1. zincblende InP in F-43m: HSE06@PBE computed electronic band gap 1.32 eV [observed: band gap = 1.34 eV (zinc blende, 300 K)]
2. Ge2Si in I4_1/amd, +2% biaxial strain in the (001) plane: HSE06@PBE (remark: doubtful: a single step from semilocal orbitals may not be sound here) computed Eg^dir 0.566 eV
3. Ba3SrF8 in Pm-3m: PBEsol static dielectric constant ε0 8.2
4. hcp Lu, at 1 GPa: PBEsol elastic modulus C13 26.49 GPa, elastic modulus C33 108.2 GPa, elastic modulus C44 35.78 GPa, Voigt-Reuss-Hill Poisson ratio ν_VRH 0.222, longitudinal wave speed cL in a polycrystal 3.107 km s⁻¹, transverse acoustic velocity vT in polycrystalline form 1.857 km s⁻¹ [observed: Lu (P63/mmc) at ambient pressure: C13 = 28 GPa (single crystal, ultrasonic), longitudinal speed of sound = 2.765 km/s (293 K), transverse speed of sound = 1.574 km/s (293 K); Lu (hcp, P63/mmc) at ambient pressure: C33 = 80.86 GPa (single crystal, 300 K), C44 = 27.34 GPa (single crystal, 198 K), Poisson's ratio = 0.261]